{"compound": "CoSi", "space_group": "Pnma", "method": "GFN1-xTB (tight binding)", "remark": "doubtful: it relaxed to a cell whose proportions differ from the given one's by over 8%", "lowest ω_opt(Γ) (< 0 if imaginary) [cm^-1]": 118.9}
{"compound": "Ba₃Y", "space_group": "Pmm2", "method": "DFT-PBEsol", "density of states N(E) averaged over approximately E_F ± 0.2 eV [states/eV per atom]": 1.650, "Drude plasma energy ħω_p averaged over directions [eV]": 2.432, "product of resistivity and electron mean free path, averaged over directions [10⁻¹⁶ Ω m²]": 23.79}
{"compound": "InAl₂NP₂", "space_group": "Imm2", "system": "+1.5% (001) biaxial strain", "method": "DFT-PBEsol", "strain energy [meV per atom]": 3.008, "average in-plane stress (σ_xx + σ_yy)/2 (tensile > 0) [GPa]": 1.792}
{"compound": "Heusler TiCu₂Al", "system": "-3% [110] uniaxial strain", "method": "PET-OMat-S (machine-learned potential)", "volume [Å³/atom]": 13, "experimental value": "unstrained TiCu2Al (Fm-3m): volume 13.66 Å³/atom (diffraction)"}